optB88-vdW run on Bi2PdRuHf2 (space group Fdd2, #43), substitutional platinum on the palladium site, 1 in 4 finished: calculated HOMO-LUMO gap = 0.016 eV
r2SCAN run on Ga2Pd8Ge (space group Immm, #71), (001) facet, 11.4 Å film finished: surface energy γ = 1.55 J/m2
PBEsol run on TiNb2HfO8 (space group Pm, #6), neutral oxygen monovacancy (site 1 of 8), 24-atom cell (remark: doubtful: the average over energy may be far from the value at the Fermi level itself, and can even change the other way) finished: DOS within ~0.4 eV of E_F = 0.365 states/eV per atom
HISS run on Ru3Zr2Hf (space group P-3m1, #164), (10-10) facet, 11.8 Å film finished: DOS within ~0.2 eV of E_F = 0.260 states/eV per atom
r2SCAN run on Mn2CoAl (space group F-43m), Mg substituting for Mn (next to 4 Co and 4 Mn), 1 in 16 (remark: doubtful: the run may have ended in a false, metastable or unconverged electronic or spin state) finished: a-axis length = 5.913 Å, mean distance between the dopant and its 8 nearest neighbours = 2.576 Å, volume change per atom = 0.227 %
r²SCAN+SOC run on Pt5Mo (space group P-62m, #189), neutral platinum monovacancy (next to 2 Mo and 10 Pt), 36-atom cell finished: DOS within ~0.4 eV of E_F = 0.924 states/eV per atom
HSE06 run on Sn2Ni3Zr2 (space group R3m, #160), (11-20) facet, 4.3 Å film finished: DOS within ~0.2 eV of E_F = 0.777 states/eV per atom
r2SCAN run on Hf5Te4 (space group I4/m, #87), substitutional yttrium on the hafnium site (12-fold site), 6.67% Y finished: DOS within ~0.4 eV of E_F = 0.571 states/eV per atom
r2SCAN run on Hg4CdS2Se3 (space group Imm2, #44), neutral cadmium on the mercury site (site 2 of 4), 30-atom cell, from the pure elements finished: defect formation energy = -1.16 eV
r²SCAN+rVV10 run on RhTaZr2 (space group P4/mmm, #123) finished: DOS within ~0.2 eV of E_F = 0.782 states/eV per atom, Fermi-surface average of v_F = 3.895 10⁵ m/s
HSE06 run on GaTa2C MAX phase (space group P63/mmc, #194), substitutional cobalt on the tantalum site, 1 in 16 finished: ΔE_sub = 2.98 eV
HSE06 run on Sn6TeSe3S4 (space group P1, #1) finished: calculated electronic band gap = 0.00 eV
PBEsol run on MgZr12Al3 (space group P4/mmm), Ge substituting for Al (site 1 of 2), 1 in 6 finished: DOS within ~0.4 eV of E_F = 0.922 states/eV per atom
vdW-DF2 run on lead metastannate (space group C2/m, #12), (110) facet, 12.7 Å film finished: calculated electronic band gap = 1.92 eV [lab value: bulk PbSnO3 (Fd-3m): band gap 2.8 eV (powder, UV-vis diffuse reflectance)]
rev-vdW-DF2 run on ordered IrI2.5Br0.5 (space group Cm, #8) finished: electron effective mass = 0.87 m_0
r²SCAN+SOC run on Rh2IrW (space group Amm2, #38), neutral iridium on the tungsten site (site 2 of 2), 32-atom cell finished: DOS within ~0.4 eV of E_F = 0.778 states/eV per atom
PBEsol run on Mo4Ti (space group R-3m, #166), (0001) facet, 9.1 Å film finished: calculated electronic band gap = 0.00 eV
PBEsol run on ordered Ga0.125Al0.875Sb (space group P1, #1), neutral aluminum monovacancy (site 2 of 7), 48-atom cell, from the pure elements (remark: doubtful) finished: defect formation energy = 2.52 eV
HSE06 run on CuPtLa2Ge4 (space group Amm2, #38), (010) facet, 8.7 Å film finished: calculated electronic band gap = 0.00 eV
PBEsol run on Ti4TaC5 (space group I4/m, #87) finished: C33 = 599.4 GPa, C44 = 192.2 GPa, Poisson's ratio (Voigt–Reuss–Hill average) = 0.205, longitudinal wave velocity of the polycrystalline aggregate = 8.897 km/s, polycrystalline transverse sound velocity = 5.417 km/s, Θ_D (elastic) = 823.5 K
Stillinger-Weber (force field) run on Zn6S2SeTe3 (space group Cm, #8) finished: G_Hill = 31.26 GPa, VRH Young's modulus = 83.09 GPa, ω_max(Γ) of the simulation cell = 419.5 cm⁻¹, Poisson's ratio (Voigt–Reuss–Hill average) = 0.329, longitudinal wave velocity of the polycrystalline aggregate = 4.874 km/s, polycrystalline transverse sound velocity = 2.459 km/s
HSE06 run on PdSn (space group P63/mmc), (10-10) surface, 3.5 Å film (remark: doubtful: it includes the strain energy of another functional's geometry) finished: surface energy γ = 0.94 J/m2
HSE12s+SOC run on ZrPdSb2 (space group P4/nmm, #129) finished: DOS within ~0.2 eV of E_F = 0.286 states/eV per atom
r²SCAN+D3(BJ) run on magnesium germanium phosphide (space group I-42d, #122), substitutional hafnium on the magnesium site, 1 in 8 finished: ΔE_sub = 1.43 eV
vdW-DF3-opt1 run on Ni2Mo (space group I4/mmm, #139), (001) facet, 5.4 Å film finished: surface energy γ = 2.52 J/m2
r2SCAN run on MoTiSi (space group Pnma, #62), (001) facet, 8.0 Å film finished: workfunction = 4.50 eV
PBEsol run on Sn2Ni4YLa (space group P-6m2, #187) finished: DOS within ~0.4 eV of E_F = 0.694 states/eV per atom
HSE06 run on CuInTe2 (space group I-42d), Hf substituting for In, 1 in 8 finished: ΔE_sub = 0.51 eV
r2SCAN run on AlCoIrMg (space group F-43m, #216), (110) facet, 8.4 Å film finished: calculated electronic band gap = 0.00 eV
HSE06 run on InSc3S (space group R-3m, #166), substitutional germanium on the indium site, 1 in 7 finished: DOS within ~0.4 eV of E_F = 0.590 states/eV per atom
HSE03 run on Ca5ZnPb3 (space group P63/mcm) finished: calculated electronic band gap = 0.00 eV
MACE-MPA-0 (machine-learned potential) run on InGa2ScO6 (space group C2/c, #15) finished: average volume per atom = 12.4 A^3/atom